DFT results

- chromium niobium nitride (CrNbN2) (space group R-3m): SevenNet-l3i5 (machine-learned potential) enthalpy of formation -0.52 eV per atom
- zirconium aluminum carbide (Zr5Al2C3) (space group R-3m): PET-MAD-S 1.6 (machine-learned potential) enthalpy of formation -0.84 eV per atom
- Ga4InN5 (space group Immm): LDA (remark: doubtful: it includes the strain energy of another functional's geometry) enthalpy of formation -0.24 eV per atom
- titanium cadmium aluminum carbide (Ti4CdAlC2) (space group P-6m2): r2SCAN (remark: doubtful: it includes the strain energy of another functional's geometry) enthalpy of formation -0.74 eV per atom
- manganese ruthenium platinum antimonide (Mn2RuPtSb2) (space group Pmn21): r2SCAN (remark: doubtful: it includes the strain energy of another functional's geometry) enthalpy of formation -0.16 eV per atom
- cubic ReO3 (space group Pm-3m), started as R-3c: r2SCAN enthalpy of formation -1.76 eV per atom; vs observed: formation enthalpy -1.568 eV/atom (298 K)
- silver gold sulfide (AgAu3S2) (space group C2/m): PBE enthalpy of formation 0.09 eV per atom
- delta′-NbN (space group P63/mmc), initial structure: NiAs type: PBE enthalpy of formation -1.01 eV per atom; vs observed: NbN (phase not stated): formation enthalpy -237.7 kJ/mol (298 K)
- In3P2Sb (space group P3m1): LDA enthalpy of formation -0.11 eV per atom
- sodium mercury chloride (Na2HgCl3) (space group P-3m1): PBEsol enthalpy of formation -1.26 eV per atom
- Ba2CaPb3O9 (space group P-3m1): SCAN (remark: doubtful: it includes the strain energy of another functional's geometry) enthalpy of formation -1.84 eV per atom
- MoAs2 (space group Pa-3): optB88-vdW (remark: doubtful: it includes the strain energy of another functional's geometry) enthalpy of formation 0.36 eV per atom
- rhombohedral YOF, initial symmetry C2/m: SevenNet-l3i5 (machine-learned potential) enthalpy of formation -3.87 eV per atom; vs observed: formation enthalpy -1235 kJ/mol (powder, 298 K, oxide melt drop solution calorimetry)
- scandium gallium nitride (ScGaN2) (space group P3m1): r2SCAN enthalpy of formation -1.22 eV per atom
- WSO6 (space group P4mm): r2SCAN enthalpy of formation -1.40 eV per atom
- Ag-Au-Cu-Sn compound Ag3AuCu2Sn2 (space group Amm2): PBE+D3(BJ) (remark: doubtful: it includes the strain energy of another functional's geometry) enthalpy of formation 0.00 eV per atom